DFT results

crystal, space group, system, functional, remark, V/N [Å³ per atom], expt.
Si7C3, "R3m, rhombohedral", -, MEAM (force field), doubtful: it relaxed to a cell whose proportions differ from the given one's by over 8%, 14, -
RhAgCu, "P3m1, trigonal", -, GGA-PBEsol, -, 14, -
niobium(V) oxide, "I4/mmm, tetragonal", -, PET-OMat-S (machine-learned potential), -, 20, Nb2O5 (C2/c): volume 11.91 Å³/atom (diffraction)
YGa3O6, R3, -, r2SCAN+D3(BJ)-ATM, -, 11, -
In4As3P, "P-43m, cubic", uniaxial strain ∥ [001]: +1.5%, GGA-PBEsol, -, 28, -
AgIn2, "R3m, rhombohedral", uniaxial strain ∥ [11-20]: +0.75%, PET-MAD-S 1.6 (machine-learned potential), "doubtful: the cells may differ in a second way, such as a distortion that only some of them made, so their differences needn't come from the stated change", 23, unstrained AgIn2 (I4/mcm): volume 22.17 Å³/atom (diffraction)
BaMnSb2, "I4/mmm, tetragonal", "(100) biaxial strain, ε = +1.2%", CHGNet 0.3.0 (machine-learned potential), -, 31, unstrained BaMnSb2 (I4/mmm): volume 31.22 Å³/atom (diffraction)
Pb2HfTiO6, P4/mmm, at 3 GPa, GGA-PBEsol, -, 13, -